Calculations on rhombohedral NbRe3S4Te4 (space group R3m) with r2SCAN+SOC (remark: doubtful: it includes the strain energy of another functional's geometry) yield a formation energy per atom of -0.55 eV/atom.
Calculations on YScIn2N4 (space group Pm) (-1.5% biaxial strain in the (001) plane) with PET-OMAD-S (machine-learned potential) yield an E_strain of 6.874 meV atom⁻¹ and an avg. in-plane stress (+ = tension) of -5.928 GPa.
With PBEsol, we obtain for orthorhombic La2BiSb3 (space group Aem2) (-3% biaxial strain parallel to (001)) (remark: doubtful) an average DOS within approximately ±0.4 eV of the Fermi level of 0.437 states/eV per atom and an E_strain of 21.23 meV atom⁻¹.
With PBE, we obtain for Li2TaVO6 (space group P4/m) an atomic volume of 10.7 A^3/atom.
Calculations on TaNbW2 (space group P2/m) (+1.5% uniaxial strain along [010]) with PBE yield a unit cell dimension a of 2.793 angstrom, a b of 4.639 angstrom, a lattice constant c of 5.341 angstrom, a density of 15.63 g/cm3, an avg. NN distance rNN of 2.788 angstrom and a shortest Ta nearest-neighbour distance of 2.792 angstrom.
Experiment gives LiI (P63mc) an optical gap of 6.12 eV (film, exciton spectrum). Calculations on LiI (space group P63mc) with PBE0@PBE yield a calculated band gap of 6.15 eV.
With PBE, we obtain for LuBiAl2O6 (space group Fm-3m) a reciprocal of the direction-averaged inverse hole effective mass of 0.918 m_e.
With PBE, we obtain for monoclinic SnPbGe3SiN8 (space group Pm) a Pb-site bond length averaged over the 4 nearest neighbours of 2.134 angstrom.
With PET-OMat-S (machine-learned potential), we obtain for rhombohedral LuFeCrO4 (space group R3m) an atomic volume of 12.6 A^3/atom.
Calculations on orthorhombic FePt3Pd2 (space group Pmmm) (lattice parameters set to FePt3Ni2 values) with WC (remark: doubtful: the average over energy may be far from the value at the Fermi level itself, and can even change the other way) yield an average DOS within approximately ±0.4 eV of the Fermi level of 1.085 states/eV per atom and a spin polarisation in the vicinity of the Fermi level of -8.78 %.
Calculations on AgCuBr2 (space group R3m) (+1.5% uniaxial strain along [0001]) with GFN1-xTB (tight binding) yield an atomic volume of 27.8 A^3/atom.
With PBE, we obtain for Li2CuMn3O8 (space group R-3m) (remark: doubtful) a density of 4.372 g/cm3, an avg. NN distance rNN of 1.928 angstrom, a unit cell dimension a of 5.756 angstrom, a lattice constant c of 14.70 angstrom and a Cu-site bond length averaged over the 6 nearest neighbours of 2.072 angstrom.
Calculations on monoclinic RuNiGe2 (space group P21/m) (-1.2% biaxial strain parallel to (001)) with PBE yield a calculated band gap of 0.00 eV.
Calculations on Li7Au2N3 (space group R-3m) with r2SCAN yield a calculated band gap of 0.53 eV.
With PBE, we obtain for Zn4GeSi3As8 (space group P-4) an atomic volume of 22.8 A^3/atom.
Calculations on TaNBr (space group P3m1) (at 3 GPa) with LDA yield an average DOS within approximately ±0.4 eV of the Fermi level of 0.407 states/eV per atom.
With PBEsol, we obtain for tetragonal CaPbZrHfO6 (space group I-4) (lattice parameters set to SrPbZrHfO6 values) (remark: doubtful) an electron effective mass m* of 0.45 m_e.
Calculations on face-centered cubic Ir with PBE+SOC yield an average DOS within approximately ±0.2 eV of the Fermi level of 0.905 states/eV per atom and an average band velocity magnitude at EF of 7.440 10⁵ m/s.
Calculations on rhombohedral ordered AlAs0.5Sb0.5 (space group R3m) with PBE+D3(BJ) yield a calculated band gap of 0.48 eV.
As measured, Na (Im-3m) has a volume of 39.49 Å³/atom (293 K, diffraction). With r2SCAN, we obtain for face-centered cubic Na an atomic volume of 37.0 A^3/atom.
With LDA (VWN), we obtain for A15 Ti3Hg (remark: doubtful: the average over energy may be far from the value at the Fermi level itself, and can even change the other way) an average DOS within approximately ±0.2 eV of the Fermi level of 0.917 states/eV per atom.
In experiments on In0.5Ga0.5N (alloy, wurtzite, P63mc), the band gap is 1.75 eV (film, 295 K, optical absorption). With HSE06@PBE, we obtain for trigonal ordered In0.5Ga0.5N (space group P3m1) (-1% biaxial strain parallel to (0001)) a calculated lowest direct bandgap of 1.184 eV.
Calculations on SrGeTeS6 (space group P-31c) with PET-OMAD-S (machine-learned potential) yield a transverse acoustic velocity vT in polycrystalline form of 2.226 km/s and a Debye temperature from elastic constants of 256.4 K.
When Ni3Fe (Pm-3m) is measured, the saturation moment per atom is 1.22 μB (single crystal, 300 K, atomically ordered, volume magnetization). With LAK, we obtain for L12 Ni3Fe (space group Pm-3m) a net magnetic moment μ of 1.37 μB/atom.
Calculations on monoclinic In3Cu5O4 (space group Pm) (pressurized to 2 GPa) with PBEsol yield a unit cell dimension a of 5.176 angstrom, a b of 6.339 angstrom, a lattice constant c of 5.616 angstrom, a density of 6.924 g/cm3, an avg. NN distance rNN of 1.948 angstrom and a shortest O nearest-neighbour distance of 1.818 angstrom.
Calculations on rhombohedral InAlO3 (space group R-3c) with PBEsol yield a second-order elastic constant C13 of 95.46 GPa, a second-order elastic constant C33 of 304.4 GPa, a second-order elastic constant C44 of 93.04 GPa, a polycrystalline Poisson's ratio ν (Hill average) of 0.328, a longitudinal sound velocity vl (polycrystalline) of 6.867 km/s and a transverse acoustic velocity vT in polycrystalline form of 3.474 km/s.
Calculations on tetragonal NiCu2Zn (space group P4/mmm) (+1.6% biaxial strain parallel to (001)) with CHGNet 0.3.0 (machine-learned potential) yield an E_strain of 1.890 meV atom⁻¹ and an avg. in-plane stress (+ = tension) of 1.383 GPa.
Calculations on SnTe2 (space group Fd-3m) (+3% biaxial strain in the (001) plane) with LDA yield an average DOS within approximately ±0.4 eV of the Fermi level of 0.647 states/eV per atom and an avg. in-plane stress (+ = tension) of 0.894 GPa.
With PBEsol, we obtain for TlBiCr2O6 (space group Pmm2) a formation energy per atom of -1.54 eV/atom.
With PBE, we obtain for cubic BaSrTiSnO6 (space group F-43m) (-4.5% biaxial strain parallel to (001)) a calculated lowest direct bandgap of 3.364 eV.
Calculations on monoclinic Sc4GeO8 (space group C2/m) (lattice parameters set to Ga4GeO8 values) with r2SCAN yield a calculated band gap of 4.20 eV.
Calculations on rhombohedral ordered Sc0.5Ga0.5N (space group R-3m) (lattice parameters set to ScAlN2 values) with PBEsol yield a lowest zone-centre optic mode frequency (negative when imaginary) of 157.3 cm-1 and an orientationally averaged electronic relative permittivity εr,∞ of 8.747.